Simulation summary

rhombohedral BaTiO₃ [#160], +0.75% [11-20] uniaxial strain by DFT (r2SCAN) => theoretical minimum vertical band gap 3.231 eV; vs experiment: unstrained BaTiO3 (P4mm): smallest direct gap 3.05 eV (298 K, optical absorption)
ordered MgS₀.₂₅Se₀.₇₅ [#8] by hybrid DFT (HSE06) => theoretical minimum vertical band gap 3.742 eV
TiGeO4 [I-4m2], -2.4% biaxial strain in the (001) plane by HSEsol => theoretical minimum vertical band gap 4.303 eV
ordered Ge₀.₃Si₀.₇ [#44], +1% strain along [010], no Poisson relaxation by DFT (r2SCAN) => theoretical minimum vertical band gap 0.586 eV
B-V2O5 [C2/c] by GW (G₀W₀@HSE06) => theoretical minimum vertical band gap 3.042 eV; vs experiment: V2O5 (Pmmn): smallest direct gap 2.3 eV (powder, diffuse reflectance)
Mg3ZnTe4 [P-43m] by DD-RSH-CAM => theoretical minimum vertical band gap 3.201 eV
GeC [#166], +3% equibiaxial strain in (10-10) by WC (remark: doubtful: the gap is so narrow that the bands may be crossed or inverted) => theoretical minimum vertical band gap 1.344 eV
ZnTe [#166] by TASK => theoretical minimum vertical band gap 1.851 eV; vs experiment: ZnTe (F-43m): band gap 2.39 eV (2 K)
ZrSi2C3 [Imm2], +1.5% uniaxial strain along [010] by DFT-PBEsol => theoretical minimum vertical band gap 0.233 eV
Cd₃Mg₂SeTe₄ [#119], P = 2 GPa by M06-SX => theoretical minimum vertical band gap 2.152 eV
FeSi-type RuGe, -1% [111] uniaxial strain by evGW@r2SCAN (remark: doubtful) => theoretical minimum vertical band gap 0.451 eV; vs experiment: unstrained RuGe (B20 cubic, P213): band gap 0.15 eV (ceramic, electrical resistivity)
Ba₂InO₃F [#129] by evGW@r2SCAN => theoretical minimum vertical band gap 5.111 eV
InGa2P2As [I-4m2], at 6 GPa by DFT (r2SCAN) => theoretical minimum vertical band gap 1.482 eV
ordered Sn₀.₁Ge₀.₉ [#8] by DFT (r2SCAN) (remark: doubtful: the gap is so narrow that the bands may be crossed or inverted) => theoretical minimum vertical band gap 0.015 eV; vs experiment: Sn0.1Ge0.9 (alloy, Fd-3m): smallest direct gap 0.53 eV (film, 59 nm, 82 K, photovoltage spectroscopy)
GaCl₂Br [#12], P = 6 GPa by DFT (LDA) => theoretical minimum vertical band gap 3.424 eV
In₂Al₃As₃Bi₂ [#44], with the lattice vectors of In₂Al₃As₃Sb₂ by hybrid DFT (HSE06) => theoretical minimum vertical band gap 0.434 eV
Al₂AsBi [#21], with the lattice vectors of Al₂AsSb by TPSSh => theoretical minimum vertical band gap 1.283 eV
RbKBr2F2 [Cmcm], +1.5% biaxial strain in the (100) plane by hybrid DFT (HSE06) => theoretical minimum vertical band gap 3.382 eV
SnSi₃CGe₃ [#25] by HISS+SOC => theoretical minimum vertical band gap 0.860 eV, mh* (harmonic average over directions) 0.177 m0
γ′-GaSe [#166], P = 3 GPa by r2SCAN0 => theoretical minimum vertical band gap 2.624 eV; vs experiment: GaSe (hexagonal layered) at ambient pressure: smallest direct gap 2.2 eV
zinc-blende MgSe [F-43m] by hybrid DFT (HSE06) => theoretical minimum vertical band gap 3.622 eV; vs experiment: band gap 4.05 eV (zinc blende, 300 K)
B₄N₃P [#8], (001) in-plane biaxial strain of -1.5%, no out-of-plane cell relaxation by DFT-PBEsol => theoretical minimum vertical band gap 0.608 eV
ordered Cs₀.₇₅Rb₀.₂₅Br [#65] by DD-r2SCANH => theoretical minimum vertical band gap 7.414 eV
BiAsSe3 [R3m], at 1 GPa by HSE06+D3(BJ) => theoretical minimum vertical band gap 0.476 eV
MgTiRhIn [#216], with the lattice vectors of MgTiRhAl by SCAN => theoretical minimum vertical band gap 1.495 eV
Al₂S₂IBr [#8], +1.2% [010]/[100] shear strain by DSH => theoretical minimum vertical band gap 4.036 eV
LuTi₂TaO₈ [#119] by r2SCAN+D3(BJ)-ATM => theoretical minimum vertical band gap 3.201 eV
NaCl2 [C2/m] by HISS (remark: doubtful: it relaxed to a cell whose proportions differ from the given one's by over 8%) => theoretical minimum vertical band gap 5.335 eV
HfSSe [#156] by HSE06+D3(BJ) => theoretical minimum vertical band gap 1.780 eV
CaMg2Sb2 [P-3m1], +0.5% uniaxial strain along [11-20] by DFT-PBEsol => theoretical minimum vertical band gap 1.326 eV
AlBN₂ [#6], +1.5% equibiaxial strain in (100) by HLE16 => theoretical minimum vertical band gap 3.885 eV
AgAu₂TeSe₃I [#8], +3% strain along [001], no Poisson relaxation by hybrid DFT (HSE06) => theoretical minimum vertical band gap 1.402 eV